r²SCAN+rVV10 shifted to the HSE06 gap predicts that triclinic C₁₀H₉BrCuNS (space group P-1) has a direct-transition absorption onset at α = 1 × 10⁴ cm⁻¹ of 3.24 eV, a calculated offset of the absorption onset above the band gap of 0.04 eV, a direct-transition absorption onset at α = 10 × 10⁴ cm⁻¹ of 3.85 eV, a direct optical absorption coefficient α at λ = 589 nm of 0.00 per μm and an ideal solar cell efficiency for a 0.5 μm thick absorber with direct absorption only of 2.0 %.
r²SCAN+U gives monoclinic Cd₂MnSbO₆ (space group C2/m) an EFG tensor eigenvalue V_zz for Sb of -11.9 ×10²¹ V/m², a η of the EFG at Sb of 0.05, a magnitude of e²qQ/h at the Sb site of 157 MHz and a highest Sb NQR frequency of 47.0 MHz.
r²SCAN+U gives monoclinic Mg₄Co₅Te₃O₁₈ (space group C2/c) a Bader partial charge averaged over Mg sites of 1.76 e, a Bader partial charge averaged over Co sites of 1.41 e, a Bader partial charge averaged over Te sites of 3.45 e and a Bader partial charge averaged over O sites of -1.36 e.
r²SCAN+rVV10 gives triclinic C₈H₇IO₂Ru (space group P-1) a V/N of 12.3 A^3/atom. As measured, it has a volume of 12.93 Å³/atom (150 K, diffraction).
r2SCAN meta-GGA gives monoclinic Ba₃Mg₂In₄ (space group C2/m) a σ_abs/V for a small spherical nanoparticle in water at λ = 400–700 nm of 20 μm²/μm³ and a σ_abs/V for a small spherical nanoparticle in water at λ = 700–1350 nm of 6.5 μm²/μm³.
r2SCAN meta-GGA gives YMgPt2Ga4 (space group Amm2) a mean atoms-in-molecules (AIM) basin volume for Y of 14.8 Å3, a mean atoms-in-molecules (AIM) basin volume for Mg of 6.6 Å3, a mean atoms-in-molecules (AIM) basin volume for Pt of 25.9 Å3 and a mean atoms-in-molecules (AIM) basin volume for Ga of 17.2 Å3.
r²SCAN+rVV10 gives monoclinic La₆SbAs₂P₃ (space group C2/m) a heat of formation of -1.75 eV per atom.
r2SCAN meta-GGA gives MgCu2-type TbAl₂ a 450 nm reflectance of 56 %, a 550 nm reflectance of 64 %, a 633 nm reflectance of 62 % and a 650 nm reflectance of 60 %.
r2SCAN meta-GGA gives cubic TiMoZn₄ (space group F-43m) a Bader partial charge averaged over Ti sites of 1.30 e, a Bader partial charge averaged over Mo sites of -0.09 e and a Bader partial charge averaged over Zn sites of -0.30 e.
r²SCAN+rVV10 predicts that Ba4CaCl10 (space group R-3m) has an electron effective mass in the ab plane of 1.1 m0 and an electron m* (∥ c) of 1.3 m0.
r2SCAN meta-GGA gives monoclinic Sr₃Ce₂ThN₆ (space group C2/m) a V/N of 17.5 A^3/atom.
r2SCAN meta-GGA predicts that MgIrO4 (space group Pnc2) has a N(E_F) of 0.10 per eV per atom.